Simulation summary

r²SCAN predicts that the ordered HgS₀.₅Se₀.₅ (112̄0) surface (P3m1) (film 10.6 angstroms in thickness) has a mean nearest-neighbour (NN) spacing of 2.555 angstrom, a separation of the film's two opposite outermost atomic planes of 9.215 angstrom and a shortest interatomic distance d_min of 2.451 angstrom.
AM05 predicts that the Ge₂Se₃Sn (112̄0) surface (P3m1) (film 6.0 angstroms in thickness) has an E_vac − E_VBM of 4.5 eV.
GGA-PBEsol gives a thin (111)-oriented layer of elemental cadmium (approximately 13 Å thick) an a of 3.083 angstrom and a mean nearest-neighbour (NN) spacing of 3.083 angstrom.
GGA-PBE predicts that B at the C position in CCa₂Si₃ (R32) (1 of 4 replaced) has an energy of substitution of -1.2 eV.
GGA-PBEsol gives the ordered In₀.₅Ga₀.₅N (010) surface (Cm) (film 8.4 angstroms in thickness) an E_vac − E_VBM of 5.5 eV.
GFN1-xTB (tight binding) predicts that wurtzite aluminium arsenide has a Hill-averaged shear modulus G_H of 27.53 GPa, a Hill-averaged Young's modulus of 72.69 GPa, an elastic modulus C11 of 106.5 GPa, an elastic modulus C12 of 54.30 GPa, an elastic modulus C13 of 37.79 GPa and an elastic modulus C33 of 134.4 GPa. Experimentally, AlAs (F-43m) has a shear modulus of 42.4 GPa and a Young's modulus of 116 GPa.
HSE predicts that Sb at the Mo position in ordered Mo₀.₅W₀.₅Se₂ (P3̄m1) (x_Sb = 25%) has a calculated HOMO-LUMO energy gap ΔE_HL of 0.000 eV.
GGA-PBEsol gives Zn2Sn2Sb3P (P1) a mean atomic volume of 29 Å^3/atom.
LDA gives zinc-blende GaN (F-43m) a calculated direct gap E_g,dir of 1.927 eV. In experiments on it, the band gap is 3.3 eV (zincblende, 0 K, direct).
GFN1-xTB (tight binding) gives a neutral Ge interstitial in simple cubic Ge (Pm-3m) (32-atom cell, from the pure elements) an E_f of 1.0 eV.
GGA-PBEsol gives CoRuSi (P6̄2m) an a of 6.707 angstrom and a cell length c of 2.771 angstrom.
GGA-PBEsol gives CoTa₂ (I4/mcm) a mean atomic volume of 15 Å^3/atom. In experiments on it, the volume is 15.49 Å³/atom (diffraction).